DFT results

[HSE06] W2CuBiO8 [#13]: volume = 13.0 Å³ per atom [expt.: W2CuBiO8 (P1): volume = 13.12 Å³/atom (diffraction)]
[r2SCAN] LuLiO2 [#166]: volume = 11.5 Å³ per atom
[r2SCAN] BeAu14Ni43Si [#143]: volume = 12.3 Å³ per atom
[r2SCAN] Al3LiNaK5Ge2O12 [#1]: volume = 14.3 Å³ per atom